Task: estimate the DFT (LDA) result for Rb2TeCl6 in I4/m.
Answer: bulk modulus 22 GPa

Q: What does PET-MAD-S 1.6+D3(BJ) (machine-learned potential) give for monoclinic CsRb₂Ir₃S₆ in Cm, monoclinic?
A: The volume is 21.3 Å³ per atom.

Q: What does PBEsol+DMFT give for Heusler MnNi₂Al?
A: The largest lasting moment of a d shell in the paramagnet is 3.457 μB and the largest instantaneous moment of a d shell is 3.626 μB.

Q: What does MACE-MPA-0 (machine-learned potential) give for Al3BP3As in Pmm2 (-1.5% biaxial strain in the (001) plane)?
A: The energy relative to the unstrained cell is 3.078 meV/atom and the mean in-plane stress, positive in tension is -1.741 GPa.

Q: What does DFT (PBEsol) give for B2 NiMn in Pm-3m, cubic (+4.5% [001] uniaxial strain, lateral dimensions fixed)?
A: The lowest optical phonon at the zone centre (negative if imaginary) is 234.0 cm⁻¹.

Task: estimate the hybrid DFT (HSE06) result for tetragonal rutile tin dioxide (under biaxial strain of +2% in the (100) plane).
Answer: theoretical band gap 2.56 eV
In the lab, unstrained SnO2 (P42/mnm) shows a band gap of 3.5 eV (approximate).

Task: estimate the PET-OMAD-S (machine-learned potential) result for orthorhombic Al₄NP₃ in Amm2, orthorhombic (under biaxial strain of -0.75% in the (001) plane).
Answer: energy relative to the unstrained cell 0.798 meV/atom and mean in-plane stress, positive in tension -0.975 GPa

Q: What does DFT (r2SCAN) give for ZrFe4Pd in F-43m?
A: The magnetic moment is 1.60 μB per atom.

Q: What does PET-MAD-S 1.6 (machine-learned potential) give for hexagonal Ca₃NBi in P6₃/mmc, hexagonal (in the unit cell of Ca₃NSb) (remark: without LO-TO splitting)?
A: The highest zone-center phonon is 626 cm⁻¹.

Task: estimate the optB86b-vdW result for tetragonal NbZn₂Ga in P4/mmm, tetragonal.
Answer: volume 15.1 Å³ per atom

Q: What does BLYP give for tetragonal MoZn₂Ga in P4/mmm, tetragonal?
A: The lowest optical phonon at the zone centre (negative if imaginary) is 119.7 cm⁻¹.

Q: What does optPBE-vdW give for Rh4Zn3Al in I4/mmm?
A: The volume is 13.8 Å³ per atom.

Task: estimate the DFT (PBEsol) result for trigonal TaNb₃RuN₅ in P3m1, trigonal (remark: without LO-TO splitting).
Answer: highest zone-center phonon 624 cm⁻¹

Task: estimate the BEEF-vdW result for Mo4Se5Te3 in P3m1.
Answer: formation energy -0.46 eV per atom

Q: What does PET-MAD-S 1.6 (machine-learned potential) give for monoclinic NaLiCd₂I₆ in Cm, monoclinic?
A: The bulk modulus is 14 GPa.

Task: estimate the DFT (PBEsol) result for orthorhombic Sc₂HfPt₃ in Immm, orthorhombic (remark: without LO-TO splitting).
Answer: highest zone-center phonon 225 cm⁻¹

Q: What does DFT (r2SCAN) give for KRb2CuO2 in I4/mmm (remark: doubtful)?
A: The hole mass (harmonic mean over directions) is 3.030 m_e.

Q: What does DFT (PBEsol) give for tetragonal germanium dioxide in I4₁/amd, tetragonal?
A: The volume is 10.5 Å³ per atom.
Experimentally, GeO2 (P42/mnm) has a volume of 9.26 Å³/atom (diffraction).

Q: What does r2SCAN+D3(BJ) give for rhombohedral VInO₂ in R-3m, rhombohedral?
A: The spin polarisation near the Fermi level is 77.38 % and the largest spin moment on one atom is 1.554 μB.

Task: estimate the DFT (r2SCAN) result for orthorhombic copper germanium sulfide in Imm2, orthorhombic (-1.2% axial strain in the [001] direction).
Answer: lowest optical phonon at the zone centre (negative if imaginary) 68.12 cm⁻¹

Task: estimate the hybrid DFT (HSE06) result for orthorhombic KCuS in Cmcm, orthorhombic.
Answer: formation energy -0.87 eV per atom

Q: What does DFT (PBEsol) give for hexagonal TiPtGe in P6₃mc, hexagonal?
A: The elastic constant C33 is 169.3 GPa, the elastic constant C44 is 56.20 GPa, the Drude plasma energy (in the basal plane) is 2.366 eV, the resistivity times mean free path, ρλ (mean over directions) is 32.37 10⁻¹⁶ Ω m², the resistivity times mean free path, ρλ (in the basal plane) is 35.83 10⁻¹⁶ Ω m² and the resistivity times mean free path, ρλ (along c) is 27.13 10⁻¹⁶ Ω m².

Task: estimate the DFT (r2SCAN) result for Sc2Ti3Ir in R-3m (remark: without LO-TO splitting).
Answer: highest zone-center phonon 273 cm⁻¹

Q: What does DFT (r2SCAN) give for orthorhombic InGaP₂ in Cmmm, orthorhombic (at 6 GPa)?
A: The volume is 22.5 Å³ per atom.